Simulation summary

r2SCAN+rVV10 gives Ti3Bi2 (R-3m) a formation energy of -0.26 eV/atom.
SG4 gives BaClHO (P63mc) (keeping the BaHOBr lattice) a lowest optical phonon at the zone centre (negative if imaginary) of 20.72 cm⁻¹, a mean electronic relative permittivity of 2.719, a long-wavelength refractive index (mean over directions) of 1.649 and a birefringence (extraordinary less ordinary index) of -0.034.
GGA-PBEsol predicts that B4Co2Nb (Immm) has a formation energy of -0.60 eV/atom.
SCAN+rVV10 predicts that C15b Laves phase Cu4MgSn (+2% equibiaxial strain in (001)) has a volume of 14.2 Å³/atom.
HSE gives Hf2Mo (Cmcm) a volume of 20.0 Å³/atom.
GGA-PBEsol predicts that FeCoSi2 (P4/mmm) (remark: without LO-TO splitting) has a highest zone-center phonon frequency of 378 cm-1.
PET-OMat-S (machine-learned potential) predicts that ordered NiMo0.5W0.5Ge2Si2 (C222) has a lowest optical phonon at the zone centre (negative if imaginary) of -126.0 cm⁻¹.
GGA-PBEsol predicts that AgBaCuSi (R3m) has a phonon-limited resistivity at 300 K of 25.2 μΩ cm.
GGA-PBEsol gives ordered ZnW0.5Mo0.5N2 (P-6m2) a calculated smallest direct gap of 1.540 eV.
r²SCAN gives RbKSe (P4/nmm) a calculated band gap of 2.38 eV.
GGA-PBEsol predicts that Sn2Pb4SiO8 (I-4m2) (remark: doubtful: the cell and its end members may not have kept one structure) has an energy of mixing from Sn6SiO8 and Pb6SiO8 in the F-43m structure of -10.97 meV/atom.
PET-OMat-S+D3(BJ) (machine-learned potential) predicts that O8TiW2 (P-3m1) (remark: doubtful: the cell is unstable against strain in DFT) has a shear modulus (Hill average) of 10.66 GPa, a Young's modulus (Hill average) of 29.74 GPa, an elastic constant C11 of 118.9 GPa, an elastic constant C12 of 63.20 GPa, an elastic constant C13 of 27.22 GPa and an elastic constant C33 of 39.90 GPa.
spline MEAM (force field) gives α-Ti a volume of 17.4 Å³/atom. Experiment gives Ti (P63/mmc) a volume of 17.66 Å³/atom (diffraction).
r2SCAN+rVV10 predicts that Ag8BC3 (Pm-3m) has a density of states within about 0.4 eV of the Fermi level of 0.488 states/eV per atom.
HSE predicts that MgO8P4 (P-1) (remark: without LO-TO splitting) has a highest zone-center phonon frequency of 1133 cm-1.
GGA-PBEsol gives Ba2CaS3 (Immm) a bulk modulus of 49 GPa.
vdW-DF2 gives ZrTiCu (P4/nmm) a formation energy of -0.12 eV/atom.
r²SCAN predicts that Mo2RuNi (P4/mmm) has a formation energy of 0.00 eV/atom.
GW (G0W0 from r2SCAN) gives Br2CsI4In2Y (P1) (ε_[001] = +2%, uniaxial) a calculated smallest direct gap of 4.013 eV.
LDA predicts that LiMgN3O6 (R3m) has a mean electron effective mass of 2.72 m_e.
PET-OMat-S (machine-learned potential) gives AlGaInN3 (P63mc) an elastic constant C44 of 73.77 GPa, a Poisson's ratio (Hill average) of 0.263, a Vickers hardness (empirical estimate) of 13.02 GPa, a longitudinal speed of sound in a polycrystal of 6.976 km/s, a transverse speed of sound in a polycrystal of 3.958 km/s and an elastic Debye temperature of 560.8 K.
HSE predicts that KO3Ta (Pm-3m) has a calculated band gap of 3.57 eV. Experiment gives KO3Ta (Pm-3m) a band gap of 3.5 eV (n-type).
GGA-PBEsol gives Al3CuLa2 (Cm) a bulk modulus of 60 GPa.
HISS+SOC predicts that BeTe4Zn3 (R3m) (applied [1-100]–[0001] shear of +4.5%) has a calculated smallest direct gap of 2.601 eV.